First-principles data

According to LDA, Mo4RhPt (F-43m) (fixed Cr4RhPt cell) has a near-Fermi-level density of states (DOS, window half-width ≈ 0.2 eV) of 0.649 states/eV per atom.
At the LDA level, monoclinic niobium(IV) telluride (uniaxial [010] strain of +2.25%) shows a near-Fermi-level density of states (DOS, window half-width ≈ 0.2 eV) of 0.452 states/eV per atom, an elastic strain energy of 3.715 meV per atom and a σ_uniaxial (tensile > 0) of 2.148 GPa.
According to LDA, BeZnPb2As4 (I-42m) (on the lattice of BeZnSn2As4) has a calculated band-gap energy of 0.00 eV.
At the TM level, Ta4AuC2As (P-6m2) ((0001) biaxial strain, ε = +0.8%) shows a V/N of 14.4 Å3/atom.
At the HSEsol level, HfZrVTe6 (Cm) (AFM, alternating (001) planes) shows a net magnetic moment μ of 0.00 μB per atom.
According to r²SCAN, In6P2AsSb3 (P3m1) has a V/N of 30.8 Å3/atom.
At the r²SCAN level, MgHf2B6 (P6/mmm) shows a bulk modulus of 225 GPa.
According to GGA-PBEsol, Au2InSn (P4/mmm) (remark: without LO-TO splitting) has a maximum zone-center phonon frequency (no LO-TO splitting) of 168 cm^-1.
According to GLLB-SC, CaZrSeO6 (P312) ((11-20) biaxial strain, ε = +1.6%) has an average electron effective mass of 0.73 m_0.
At the r2SCAN+rVV10 level, Ti2NbNi3Cu3Al3 (Imm2) (at 15 gigapascals) shows a near-Fermi-level density of states (DOS, window half-width ≈ 0.4 eV) of 0.319 states/eV per atom.
According to PBEsol+SOC, Ca2Au3P (R-3m) (fixed Ca2Rh3P cell) has a near-Fermi-level density of states (DOS, window half-width ≈ 0.2 eV) of 0.350 states/eV per atom.
At the HSE06+D3(BJ) level, C4H8N10O8 (P-1) (remark: doubtful: the cell isn't fully relaxed) shows a V/N of 9.8 Å3/atom. When it is measured, the volume is 9.79 Å³/atom (296 K, diffraction).
At the MACE-MPA-0 (machine-learned potential) level, Zr2FeIr2CoAl2 (P-4m2) (remark: without LO-TO splitting) shows a maximum zone-center phonon frequency (no LO-TO splitting) of 304 cm^-1.
According to DD-r2SCANH, MnS6F2 (C2/m) (AFM, alternating (110) planes) has a maximum local spin moment of 4.617 μB.
According to rVV10, C8H12N4 (P-1) has a lowest Γ-point phonon frequency excluding acoustic modes (imaginary reported as negative) of 70.02 cm^-1.
At the LDA level, Y2FeC (Immm) shows a near-Fermi-level density of states (DOS, window half-width ≈ 0.2 eV) of 0.875 states/eV per atom, a mean magnitude of the group velocity on the Fermi surface of 2.850 10⁵ m/s, a spin polarization near E_F of 8.01 % and a maximum local spin moment of 0.570 μB.
At the HSE level, Pd2CrTe4 (C2/m) (udud magnetic order) shows a net magnetic moment μ of 0.00 μB per atom.
According to HSE, blue gold (AuIn2) (sheared by +3.6% between the [001] and [110] axes) (remark: doubtful) has an elastic strain energy of 0.904 meV per atom.
According to SCAN, C10CdMn2O10 (P-1) has a calculated band-gap energy of 3.36 eV.
According to r²SCAN, CaFeIrGe2 (I-4m2) ((100) biaxial strain, ε = +1.5%) has a V/N of 17.9 Å3/atom.
According to r2SCANh, ICl3 (iodine(III) chloride) (P-1) has a calculated minimum direct energy gap of 2.796 eV.
At the GW (G0W0@r2SCAN) level, Ca3Ti2O7 (I4/mmm) shows a calculated band-gap energy of 3.67 eV. Experiment gives Ca3Ti2O7 (Cmc21) a band gap of 3.94 eV (single crystal, 300 K, optical absorption).
At the PET-OMat-S+D3(BJ) (machine-learned potential) level, Sc3Ga2Al2N7 (R3m) shows a V/N of 9.9 Å3/atom.
According to rSCAN, GaAlSe2 (I4/mcm) (+1.5% biaxial strain in the (001) plane, other dimensions held) has a calculated minimum direct energy gap of 0.451 eV.